Task: estimate the PET-OMAD-S (machine-learned potential) result for C [C2/m].
Answer: volume per atom 6.0 Å³/atom
As measured, C (Fd-3m) has a volume of 5.67 Å³/atom (323 K, diffraction).

Task: estimate the revM11 result for MgCdHg4S6 [Cm].
Answer: calculated smallest direct gap 5.912 eV

Q: What does revTPSS give for Ni5CuGa4 [P4/mmm]?
A: The DOS near E_F (about ±0.2 eV) is 0.471 states/eV per atom.

Q: What does PET-MAD-S 1.6 (machine-learned potential) give for Na2TiF6 [P-31m] (fixed Na2ZrF6 cell)?
A: The G_VRH is 19.09 GPa, the isotropic Young's modulus in the Voigt–Reuss–Hill (VRH) scheme is 47.32 GPa, the elastic constant C11 is 48.90 GPa, the elastic constant C12 is 16.15 GPa, the elastic constant C13 is 20.00 GPa and the elastic constant C33 is 66.12 GPa.